First-principles data

crystal & space group & system & functional & remark & result & observed \\
\hline
Hf2S3Se3Sn & - & 2D sheet, +1.5% biaxial strain in its plane & GGA-PBE & - & hole effective mass mh* harmonically averaged over directions 0.252 m₀; energy relative to the unstrained structure 4.433 meV per atom; average in-plane stress (tensile positive) 1.169 N/m & - \\
CdGeMgO6Si & R3, No. 146 & - & GGA-PBEsol & - & hole effective mass mh* harmonically averaged over directions 2.038 m₀ & - \\
N11Sc3Si6 & P4bm, No. 100 & - & r²SCAN & - & calculated lowest direct band-gap energy E_dir 2.948 eV & - \\
SnCd2Se2Te & P3m1 & - & GGA-PBEsol & - & cell parameter a 4.150 Å; lattice parameter c 10.09 Å; crystal density 6.942 g/cc; average distance from each atom to its closest neighbor 2.884 Å; smallest first-neighbour distance of selenium 2.834 Å; longest center-to-vertex distance in the Se coordination polyhedron 2.962 Å & - \\
BiNa & P4/mmm, No. 123 & - & CHGNet 0.3.0 (machine-learned potential) & - & lowest ω_opt(Γ) (< 0 if imaginary) 62.07 1/cm & - \\
half-Heusler MnPtSn & - & -1% biaxial strain in the (111) plane & GGA-PBEsol & - & electronic DOS in a window of about ±0.2 eV centered on the Fermi energy 0.609 states/eV per atom; Fermi velocity averaged over the Fermi surface 5.059 10⁵ m/s; spin polarization P close to the Fermi level -18.68 %; maximum local spin moment 3.585 Bohr magnetons; energy relative to the unstrained structure 1.625 meV per atom; average in-plane stress (tensile positive) -1.394 GPa & unstrained MnPtSn (cubic half-Heusler, F-43m): ordered moment = 3.52 μB (for Mn, 2 K, powder neutron diffraction) \\
cubic Cs3Sb & Fm-3m, No. 225 & +1.6% biaxial strain in the (110) plane & GGA-PBE & - & V/N 52.2 Å³/atom & - \\
PtS8Sn3 & R-3m, No. 166 & - & PET-OMAD-S (machine-learned potential) & without LO-TO splitting & highest-frequency Γ mode without LO–TO splitting 327 1/cm & - \\